PET-MAD-S 1.6 (machine-learned potential) run on Sr2Zn4AlGe3 (P-4m2), neutral B interstitial, 30-atom cell, from the pure elements finished: E_f = 1.9 eV
r2SCAN run on Cu4In3AlO8 (P-3m1, trigonal) finished: lattice parameter a = 3.191 Å, lattice constant c = 23.21 Å
LAK run on Ruddlesden–Popper K2SrTa2O7, neutral V_O (site 3 of 3), supercell of 24 atoms finished: calculated width of the largest electronic gap close to EF = 2.075 eV, calculated E_LUMO − E_HOMO = 0.000 eV; vs expt.: K2SrTa2O7 (I4/mmm): optical gap 3.8 eV (roughly, at an unstated temperature, by diffuse reflectance, on a powder)
HSE06 run on RbAg3Se2 (C2/m, monoclinic), neutral Ag_Rb, 36-atom simulation cell, with respect to the elemental phases (remark: doubtful: it includes the strain energy of another functional's geometry) finished: E_f = 2.7 eV
PET-OMat-S (machine-learned potential) run on CoNi8 (I4/mmm), Li substituting for Ni (next to 1 Co and 11 Ni), 1 in 24 finished: substitution energy = 0.1 eV
r2SCAN run on W2IrCo (P4/mmm, tetragonal), neutral Ir_W, supercell of 32 atoms finished: average outward displacement of the defect's nearest neighbors = -0.017 Å, largest atomic shift in the host crystal = 0.040 Å
HSE06 run on ZrNH(110) slab (F-43m, cubic), 7.0 Å thick film finished: E_vac − E_CBM = 2.3 eV
PBEsol run on Ti3WAl2C2 (P3m1), Zr substituting for Ti (site 2 of 3), 1 in 12 finished: mean density of states in a window of roughly ±0.4 eV centred on EF = 0.382 states/eV per atom
PBEsol run on MoPd5 (Cmmm, orthorhombic) finished: bulk modulus B0 = 221 GPa
r2SCAN run on Si4GeSn3 (Pmm2) finished: lattice parameter a = 4.169 Å, lattice parameter b = 8.253 Å, lattice constant c = 5.929 Å
SevenNet-0 (machine-learned potential) run on RuRh2Co (P4/mmm, tetragonal), neutral V_Co, 32-atom simulation cell, with respect to the elemental phases finished: E_f = 0.8 eV
HSE06 run on Mg4ZrTiO8 (P-1, triclinic) (remark: doubtful: it includes the strain energy of another functional's geometry) finished: mixing enthalpy with respect to C2/m Mg2ZrO4 and C2/m Mg2TiO4 = 9.015 meV atom⁻¹